La3Pd2Ge2 (space group Immm); HSE03+SOC; DOS near E_F (about ±0.2 eV) 0.677 states/eV per atom
Ni5Al4Ru (space group P3m1), cell parameters taken from RuCo4Ni5; DFT-PBEsol; DOS near E_F (about ±0.2 eV) 0.987 states/eV per atom; DOS spin polarization near E_F -40.85 %; maximum local spin moment 0.596 Bohr magnetons
NiIr5Ge4 (space group Pm); BEEF-vdW; DOS near E_F (about ±0.2 eV) 0.742 states/eV per atom
YSc2InN (space group P4/mmm), +3% biaxial strain in the (100) plane; DFT-PBEsol; DOS near E_F (about ±0.2 eV) 0.509 states/eV per atom; strain energy per atom 21.87 meV per atom; average in-plane stress (σ_xx + σ_yy)/2 (tensile > 0) 5.952 GPa
BiPtSe (space group Pmn21), +2.25% shear deformation between [001] and [100]; BEEF-vdW; DOS near E_F (about ±0.2 eV) 0.552 states/eV per atom; strain energy per atom 0.802 meV per atom; shear stress 0.448 GPa
Rh3NiCu2 (space group P4mm); DFT-PBEsol; DOS near E_F (about ±0.2 eV) 1.278 states/eV per atom
tetragonal dimolybdenum nitride, uniaxially strained by +0.8% along [110]; DFT-PBEsol; DOS near E_F (about ±0.2 eV) 0.682 states/eV per atom; strain energy per atom 0.912 meV per atom; uniaxial tensile stress (negative in compression) 3.195 GPa
Ga3ZnFe4 (space group R-3m); DFT-r2SCAN; DOS near E_F (about ±0.2 eV) 0.664 states/eV per atom; DOS spin polarization near E_F -62.62 %; maximum local spin moment 2.644 Bohr magnetons
omega-phase titanium; DFT-PBEsol; DOS near E_F (about ±0.2 eV) 0.997 states/eV per atom; mean carrier speed at the Fermi energy 2.281 10⁵ m/s; G_VRH 64.36 GPa; Young's modulus E in the Hill approximation 164.2 GPa; C11 208.6 GPa; C12 90.25 GPa [experimental value: shear modulus = 60 GPa (polycrystal, resonant ultrasound), Young's modulus = 152 GPa (polycrystal, resonant ultrasound), C11 = 178.9 GPa (300 K, measured polycrystal stiffness), C12 = 90.2 GPa (300 K, measured polycrystal stiffness)]
Cu5AgNi2 (space group C2/m), +1% biaxial strain parallel to (010); DFT-r2SCAN; DOS near E_F (about ±0.2 eV) 0.470 states/eV per atom; DOS spin polarization near E_F -25.52 %; maximum local spin moment 0.450 Bohr magnetons
NiCuAl4 (space group P3m1), -3% biaxial strain in the (10-10) plane; SCAN+rVV10; DOS near E_F (about ±0.2 eV) 0.311 states/eV per atom
MnNi2Ga (space group P4/mmm); DFT-HSE06; DOS near E_F (about ±0.2 eV) 0.314 states/eV per atom; DOS spin polarization near E_F -12.12 %; maximum local spin moment 3.998 Bohr magnetons [experimental value: MnNi2Ga (phase not stated): ordered moment = 2.8 μB (for Mn, 100 K, polarised neutron diffraction)]